DFT results

evGW0 from r2SCAN run on BaHgSnS4 (Ama2) finished: least direct gap by evGW0 = 3.51 eV; vs experiment: band gap 2.77 eV (powder)
evGW0 from PBE run on alpha-Mg3Sb2 finished: least direct gap by evGW0 = 1.84 eV
evGW0 from r2SCAN run on GaGeP (Pmn21, No. 31) finished: least direct gap by evGW0 = 1.71 eV
evGW0 from PBE run on Na2PtS2 (C2/m, No. 12) finished: least direct gap by evGW0 = 3.18 eV
evGW0 from r2SCAN run on Bi2S3 (P63mc, No. 186) finished: least direct gap by evGW0 = 1.44 eV; vs experiment: Bi2S3 (Pnma): smallest direct gap 1.7 eV (electrodeposited film)
evGW0 from r2SCAN run on OsAsP (P2/m) finished: least direct gap by evGW0 = 1.32 eV
evGW0 from PBE run on (SCl2)(Br2) (Pmmn, No. 59) finished: least direct gap by evGW0 = 2.74 eV
evGW0 from r2SCAN run on Sr2Zn2As3 (C2/m, No. 12) finished: least direct gap by evGW0 = 0.95 eV